r2SCAN+rVV10 run on Tl4Nb2S11 in P-1, (010) surface, ending in S over Tl, S, S, S, Nb and S finished: direction-averaged surface stress (tensile positive) = 0.1 N/m
r2SCAN meta-GGA run on CuP₂ in P2₁/c, monoclinic finished: cell volume per atom = 16 A^3/atom; vs measured: volume = 16.14 Å³/atom (diffraction)